{"formula": "YCl3", "sg": "C2/m, No. 12", "xc": "rSCAN", "calculated smallest direct gap [eV]": 5.111}
{"formula": "InTe(010) slab", "sg": "C2/m, No. 12", "case": "6.7 Å film", "xc": "HSE06", "remark": "doubtful: the step to a band edge, which was taken from another method's bands, may not hold here", "calculated smallest direct gap [eV]": 0.785, "experiment": "bulk InTe (I4/mcm): band gap 0.22 eV (polycrystal, optical absorption)"}